DFT results

CaFeTi(PO4)3 (R3c) by r²SCAN+U → rms displacement at 298 K (P, c) 0.072 Å, rms displacement at 298 K (P, perpendicular to c) 0.063 Å, rms displacement at 298 K (O, c) 0.103 Å, rms displacement at 298 K (O, perpendicular to c) 0.107 Å
BaLaAuS3 (Cmcm), holes by r²SCAN + spin-orbit coupling → Seebeck coefficient at 600 K (doping 1e+18 per cm³) 645 μV/K, Seebeck coefficient at 600 K (doping 1e+19 per cm³) 448 μV/K, Seebeck coefficient at 600 K (doping 1e+20 per cm³) 263 μV/K, Seebeck coefficient at 600 K (doping 1e+21 per cm³) 130 μV/K
CdCl2-type CdBr2 (R-3m), electrons by r²SCAN + spin-orbit coupling → Seebeck coefficient at 900 K (doping 1e+18 per cm³) -485 μV/K, Seebeck coefficient at 900 K (doping 1e+19 per cm³) -290 μV/K, Seebeck coefficient at 900 K (doping 1e+20 per cm³) -129 μV/K
Y3GaS6 (Cmc2_1) by r2SCAN meta-GGA → theoretical non-polar reference's band gap 0.32 eV
Na2GeS3 (P2_1/c) by r2SCAN meta-GGA → electronic permittivity 3.94, ionic permittivity 4.25, refractive index 1.99, birefringence 0.089, reflectance below the gap 0.109, electronic polarisability 16.6 Å³ per formula unit
TlV5S8 (Cm) by r²SCAN and PBEsol+U (remark: signs depend on the cell's orientation) → piezoelectric strain coefficient (d11) 1.7 pC/N, piezoelectric strain coefficient (d12) 1.0 pC/N, piezoelectric strain coefficient (d13) -1.9 pC/N, piezoelectric strain coefficient (d15) -0.5 pC/N, piezoelectric strain coefficient (d24) -5.5 pC/N, piezoelectric strain coefficient (d26) 5.9 pC/N
Ru (P6_3/mmc) by r2SCAN meta-GGA → compliances at 0 K (S11 + S12) 1.42 1/TPa, compliances at 0 K (S13) -0.38 1/TPa, compliances at 0 K (S33) 1.73 1/TPa
Li2CN2 (I4/mmm) by r2SCAN meta-GGA → mean on site force constant (Li) 74 N/m, mean on site force constant (C) 888 N/m, mean on site force constant (N) 505 N/m
Ba2Yb(BO3)2Cl (P2_1/m), calculated at 300 K by r2SCAN meta-GGA → lattice thermal conductivity 1.6 W/(m K), isotopically pure lattice thermal conductivity 1.6 W/(m K), lattice thermal conductivity in 100 nm grains 1.3 W/(m K), lattice thermal diffusivity 0.85 mm²/s, isochoric heat capacity 1.90 MJ/(m³ K), heat capacity weighted anharmonic linewidth percent of frequency 3.3
PtSi (Cmcm) by r2SCAN meta-GGA → superconducting gap 0.078 meV, London penetration depth 56 nm, coherence length 1200 nm, Sommerfeld coefficient with phonon enhancement 1.7 mJ/(K² mol of formula units), states of both spins at Fermi level 0.25 per eV per atom, plasma energy 4.3 eV [measured: PtSi (Pnma): plasma energy 3.69 eV (film, IR ellipsometry)]
Cs5GeAs3 (Pnma), calculated at 300 K by r²SCAN+rVV10 → cubic forces at classical thermal displacements percent of harmonic 25, four phonon percent of heat carrying phonons scattering 13, tunnelling percent of conductivity 42
Ba2GeSb4S10 (P4_2/mbc) by r²SCAN and r²SCAN+rVV10 → highest polar longitudinal frequency 401 cm-1